Computed values

MACE-MPA-0 (machine-learned potential) predicts that OTa (space group #119) has a volume per atom of 12.8 Å³/atom. Experimentally, OTa (Fm-3m) has a volume of 10.50 Å³/atom (diffraction). PET-OMAD-S (machine-learned potential) gives ScTiP2 (space group P4/mmm) a volume per atom of 16.3 Å³/atom. HSE06 gives fcc Zr a volume per atom of 23.4 Å³/atom. When Zr (Im-3m) is measured, the volume is 23.72 Å³/atom (diffraction). vdW-DF2 gives Cu2CdSnTe4 (space group I-42m) (+3% uniaxial strain along [110]) a volume per atom of 34.8 Å³/atom. MACE-MPA-0 (machine-learned potential) predicts that BeSn₂Te₄Zn (space group #12) ((001) plane strained biaxially by -3%) has a volume per atom of 25.9 Å³/atom. rev-vdW-DF2 predicts that BiSbTe₃ (space group #12) has a volume per atom of 33.9 Å³/atom. HSE06 gives Li₇Nb₁₂O₂₄ (space group #2) (remark: doubtful: the cell isn't fully relaxed) a volume per atom of 10.8 Å³/atom. r2SCAN predicts that Hg₆Pd (space group #166) has a volume per atom of 28.9 Å³/atom.